Task: estimate the r²SCAN result for thortveitite-type scandium disilicate (+0.5% uniaxial strain parallel to [001]).
Answer: static k value 9.8

Task: estimate the PET-OMat-S (machine-learned potential) result for Cu6NiRh (space group P4/mmm).
Answer: VRH shear modulus G 50.59 GPa, VRH Young's modulus 137.6 GPa, elastic stiffness c11 190.3 GPa, elastic stiffness c12 150.1 GPa, elastic stiffness c13 148.8 GPa and elastic stiffness c33 192.1 GPa

Task: estimate the HSE result for Si (space group C2/m).
Answer: V/N 20.9 Å³/atom
Experimentally, Si (Fd-3m) has a volume of 20.02 Å³/atom (diffraction).

Task: estimate the GGA-PBEsol result for AlYZn2 (space group Amm2).
Answer: intrinsic resistivity at 300 K 35.1 μΩ-cm

Q: What does r²SCAN give for Mg2NbPd3 (space group P4/mmm) ((100) plane strained biaxially by +1%)?
A: The unit-cell edge length c is 11.01 Å, the density is 7.995 g/cc, the mean nearest-neighbour distance is 2.762 Å, the minimum first-shell coordination distance d_min of Mg is 2.741 Å, the longest Mg bond length in the first coordination shell is 2.973 Å and the out-of-plane strain normal to (100) is -0.656 %.

Task: estimate the HSE result for Ag2Na4O3Rb2S (space group Pm) (remark: doubtful: the cell and its end members may not have kept one structure).
Answer: mixing energy relative to RbNa2AgO2 and RbNa2AgS2 in the Pnnm structure 16.34 meV atom⁻¹

Q: What does GFN1-xTB (tight binding) give for diamond (carbon) ((110) plane strained biaxially by +3%)?
A: The total energy per atom referenced to zero strain is 40.71 meV atom⁻¹ and the average in-plane normal stress (+ tensile, − compressive) is 37.07 GPa.

Task: estimate the GGA-PBEsol result for N4NbVZr2 (space group Pmm2).
Answer: formation energy from the elements -1.46 eV per atom

Task: estimate the GGA-PBEsol result for HfFe5 (space group F-43m) (+3.6% uniaxial strain along [110]).
Answer: lowest optical phonon frequency at Γ (imaginary shown as negative) 148.3 cm-1

Q: What does HSE give for Sb2Te2O7 (space group C2/m) (remark: doubtful)?
A: The hole effective mass (harmonic mean over directions) is 1.215 m_0.

Q: What does HSE give for BaCO3 (space group R32) (on the lattice of SrCO3)?
A: The mean nearest-neighbour distance is 1.527 Å and the ⟨dNN⟩ (Ba site, 6-fold coordination) is 2.537 Å.

Q: What does mTASK give for AsBa5P7 (space group Cm)?
A: The hole effective mass (harmonic mean over directions) is 1.022 m_0.

Task: estimate the HISS+SOC result for Mg2Pd2Sc (space group C2/m) (-0.8% uniaxial strain parallel to [001]) (remark: doubtful: it relaxed to a cell whose proportions differ from the given one's by over 8%).
Answer: calculated energy gap 0.00 eV

Task: estimate the LAK result for As3B4GaSb2 (space group R3m) (remark: doubtful: it includes the strain energy of another functional's geometry).
Answer: formation energy from the elements 0.20 eV per atom

Q: What does rVV10 give for S3Se3Sn2Ti (space group R3)?
A: The formation energy from the elements is -0.63 eV per atom.

Task: estimate the PET-OMAD-S (machine-learned potential) result for HfNSc2 (space group Immm).
Answer: lowest optical phonon frequency at Γ (imaginary shown as negative) 148.8 cm-1

Q: What does GGA-PBEsol give for AlBGa3P5 (space group R3m) (-1.5% uniaxial strain parallel to [11-20])?
A: The lowest optical phonon frequency at Γ (imaginary shown as negative) is 59.25 cm-1.

Task: estimate the LDA+SOC result for HfTiN2 (space group I41/amd).
Answer: density of states within about 0.2 eV of the Fermi energy 0.386 states/eV per atom

Q: What does rVV10 give for Hf2PtS10Sn2 (space group P-3m1)?
A: The formation energy from the elements is -0.97 eV per atom.

Task: estimate the EAM (force field) result for CoNiPt (space group Imm2) (remark: without LO-TO splitting).
Answer: ω_max(Γ) 260 cm-1

Task: estimate the r²SCAN result for BeLiP (space group P-6m2).
Answer: density of states within about 0.2 eV of the Fermi energy 0.164 states/eV per atom and mean carrier speed at the Fermi energy 13.26 10⁵ m/s

Q: What does GGA-PBEsol give for C49 HfSi2 (space group Cmcm) (at 16 GPa) (remark: without LO-TO splitting)?
A: The ω_max(Γ) is 494 cm-1.

Q: What does TPSS give for GeHfO8Sn2 (space group C2/m) (remark: doubtful: it includes the strain energy of another functional's geometry)?
A: The formation energy from the elements is -2.17 eV per atom.

Task: estimate the r2SCAN+D3(BJ)-ATM result for aluminium tantalate (space group F-43m) (cell parameters taken from GaTaO4) (remark: without LO-TO splitting).
Answer: ω_max(Γ) 992 cm-1